Calculated properties

Mg4Al3GaAs4O4 (P1) by optPBE-vdW → V/N 17.2 A^3/atom
AlB2-type titanium diboride, -0.75% uniaxial strain along [11-20] by DFT-r2SCAN → V/N 8.5 A^3/atom; vs experimental value: unstrained TiB2 (P6/mmm): volume 8.59 Å³/atom (diffraction)
hexagonal Ta$_4$Ni$_3$ (P6/mmm) by DFT-HSE06 → V/N 14.6 A^3/atom
rhombohedral ordered InP$_{0.2}$Sb$_{0.8}$ (R3m), -3% biaxial strain in the (0001) plane by MACE-MPA-0 (machine-learned potential) → V/N 32.7 A^3/atom
Cu2ZnSnS4 (I-4) by HISS → V/N 19.9 A^3/atom; vs experimental value: volume 20.02 Å³/atom (293 K, diffraction)
orthorhombic calcium hafnate (CaHfO$_3$) (Cmcm) by mBEEF → V/N 12.5 A^3/atom
Ti2SiGe (P2/m) by DFT-PBEsol → V/N 14.8 A^3/atom
Sr2CuO3 (Immm) by PET-OMAD-S (machine-learned potential) → V/N 14.2 A^3/atom; vs experimental value: volume 14.54 Å³/atom (diffraction)
rhombohedral ordered CdSe$_{0.6}$Te$_{0.4}$ (R3m) by Stillinger-Weber (force field) → V/N 30.1 A^3/atom
HfNiBi (F-43m), +1.5% biaxial strain in the (110) plane by DFT-PBEsol → V/N 19.9 A^3/atom
tetragonal Zr$_4$Au (I4/mmm) by MACE-MPA-0 (machine-learned potential) → V/N 22.0 A^3/atom
tetragonal RaAuSeF (P4/nmm), -1% biaxial strain in the (110) plane by DFT-PBEsol → V/N 22.4 A^3/atom